DFT results

CdSnSe2 (R-3m, #166) (at the lattice parameters of SnZnSe2) was studied in DFT-r2SCAN, where its calculated band-gap energy equals 0.00 eV.
GaIn3Sb4 (Amm2, #38) was studied in PET-OMat-S (machine-learned potential), where its heat of formation equals -0.11 eV atom⁻¹.
Within DFT-PBE, SiGe (Imm2) (-1% biaxial strain in the (001) plane) is found to have a distance from Si to its farthest first-shell neighbor of 2.434 angstrom and a strain perpendicular to the (001) plane of 0.443 %.
Within CHGNet 0.3.0 (machine-learned potential), Al4ZnMgO8 (F-43m, #216) (10 GPa) is found to have a mean atomic volume of 9.3 A^3/atom.
YAgO2 (P6_3/mmc, #194) (-1% (11-20) biaxial strain) was studied in DFT-PBEsol, where its strain perpendicular to the (11-20) plane equals 0.854 %.
Ag2CaGeO4 (I-42m, #121) (+0.8% strain applied along the [100] axis) was studied in MACE-MPA-0 (machine-learned potential), where its mean atomic volume equals 16.1 A^3/atom.
TiZrHfSe6 (R3, #146) was studied in PBE+D3(BJ), where its cell length a equals 6.323 angstrom, its c-axis length equals 17.95 angstrom, its ρ equals 6.342 g cm⁻³ and its mean nearest-neighbour distance equals 2.597 angstrom.
Within DFT-PBE, L10 FePt (P4/mmm) (-1.6% biaxial strain in the (001) plane) is found to have a cell length a of 2.680 angstrom, a c-axis length of 3.827 angstrom, a ρ of 15.16 g cm⁻³, a mean nearest-neighbour distance of 2.680 angstrom, a distance from iron to the closest atom in its first coordination shell of 2.680 angstrom and a distance from Fe to its farthest first-shell neighbor of 2.693 angstrom. When unstrained FePt (P4/mmm) is measured, a = 2.722, c = 3.7 Å. When unstrained FePt (tetraferroplatinum, P4/mmm) is measured, the density is 15.07 g/cm³.
Within DFT-PBEsol, TiNa2O3 (C2/c, #15) (+1% [001] uniaxial strain, lateral dimensions fixed) (remark: doubtful) is found to have a hole conductivity effective mass (directional harmonic mean) of 1.430 m₀.
Hf3Zr2N5 (R-3m) was studied in PET-OMat-S (machine-learned potential) (remark: without LO-TO splitting), where its maximum zone-center phonon frequency (no LO-TO splitting) equals 503 1/cm.
Within SevenNet-0 (machine-learned potential), TiMoCN (Cm) (-1.2% biaxial strain in the (001) plane) is found to have a mean atomic volume of 10.8 A^3/atom.
Within rev-vdW-DF2, MoHfSeTe3 (P3m1, #156) (+1% (0001) biaxial strain) is found to have a cell length a of 3.681 angstrom, a c-axis length of 13.57 angstrom, a ρ of 7.675 g cm⁻³, a mean nearest-neighbour distance of 2.749 angstrom, a distance from hafnium to the closest atom in its first coordination shell of 2.663 angstrom and a distance from Hf to its farthest first-shell neighbor of 2.890 angstrom.
Within DFT-PBEsol, manganese gallium nitride (Pm-3m, #221) is found to have a density of states within about 0.2 eV of the Fermi energy of 0.668 states/eV per atom, a DOS spin polarization near EF of -29.65 % and a largest on-site spin moment of 0.867 μB. As measured, Mn3GaN (Pm-3m) has an ordered moment of 2.34 μB (cubic, for Mn, 4.2 K).
NiPdPtFe (Pmmm, #47) was studied in DFT-PBE, where its heat of formation equals -0.14 eV atom⁻¹.
Si2SSe3 (C2, #5) was studied in HSE06@PBE, where its calculated band-gap energy equals 3.28 eV.
Within DFT-PBE, Ga16Co7Cr6 (Fm-3m, #225) is found to have a largest on-site spin moment of 2.580 μB.